According to LDA (VWN), Li3Sb [Fm-3m] (+5.4% shear strain between [001] and [110]) (remark: doubtful: differences from other cells or methods may come from unequal k-meshes, smearings or other settings) has an electron band mass of 0.37 m0.
Experiment gives TiO2 (anatase, I41/amd) at ambient pressure an electron mass of 1 m_e (single crystal). According to GFN1-xTB (tight binding), anatase TiO2 (pressure: 7.5 GPa) (remark: doubtful) has an electron band mass of 0.96 m0.
Measurements on AlAs (F-43m) find an electron mass of 0.35 m_e (zincblende, X minimum). At the rVV10 level, B3 AlAs (remark: doubtful) shows an electron band mass of 0.33 m0.
According to PBEsol, half-Heusler ScNiSb [F-43m] (pressure: 5 GPa) (remark: doubtful: the gap is so narrow that the bands may be inverted) has an electron band mass of 0.78 m0.
In the lab, GaP (F-43m) shows an electron mass of 0.254 m_e (n-type, cyclotron mass, B along [100], pulsed-field cyclotron resonance). At the PBE+D3(BJ) level, zinc blende GaP [F-43m] shows an electron band mass of 0.32 m0.
According to LAK, K2PtBr4 [P4/mmm] (+2% (001) biaxial strain) has an electron band mass of 0.70 m0.
According to PBE+D3(BJ), rock-salt CaS [Fm-3m] (+2.4% uniaxial strain along [001], other dimensions held) (remark: doubtful) has an electron band mass of 0.42 m0.
At the LAK level, 2H-AlN (+1% (0001) biaxial strain) shows an electron band mass of 0.31 m0.
According to PBEsol, hexagonal Li3P [P63/mmc] has an electron band mass of 0.29 m0.
At the LDA level, ScAlN2 [P4/mmm] (+3.6% uniaxial strain along [110]) shows an electron band mass of 0.21 m0.
At the SCAN level, ordered CaTe0.75S0.25 [Pm-3m] shows an electron band mass of 0.37 m0.
According to PBE, GaBPSb [P3m1] has an electron band mass of 0.39 m0.
As measured, SnO2 (P42/mnm) has an electron mass of 0.3 m_e (density-of-states). According to LDA, SnO2 [P-3m1] has an electron band mass of 0.28 m0.
According to PBE, BeZnSe2 [R3m] (+1% (0001) biaxial strain) has an electron band mass of 0.16 m0.
Experimentally, ZnS (P63mc) at ambient pressure has an electron mass of 0.28 m_e (experimental value quoted from Madelung's 1992 compilation). According to LDA, wurtzite ZnS [P6_3mc] (pressure: 10 GPa) has an electron band mass of 0.19 m0.
According to PBEsol, K2Te [Fm-3m] has an electron band mass of 0.29 m0.
At the PBE level, InGaB2N4 [I-4] shows an electron band mass of 0.41 m0.
At the PBE level, Ca2ZnN2 [I4/mmm] (+0.8% biaxial strain in the (001) plane) shows an electron band mass of 1.29 m0.
According to LDA, antifluorite Li2Te has an electron band mass of 0.35 m0.
According to r2SCAN, chalcopyrite-type LiPN2 (pressure: 10 GPa) has an electron band mass of 0.42 m0.
According to LDA, HfSiC2 [P3m1] (+1% uniaxial strain along [1-100]) has an electron band mass of 0.32 m0.
According to r2SCAN, Ga2AlP3 [P3m1] has an electron band mass of 0.38 m0.
As measured, unstrained ZnO (wurtzite, P63mc) has an electron mass of 0.28 m_e (isotropic). According to LDA, wurtzite ZnO [P6_3mc] (-2.25% (0001) biaxial strain) has an electron band mass of 0.15 m0.
Measurements on unstrained SiC (3C, F-43m) find an electron mass of 0.32 m_e (conductivity). At the PBE level, 3C-SiC (-0.5% (001) biaxial strain) shows an electron band mass of 0.29 m0.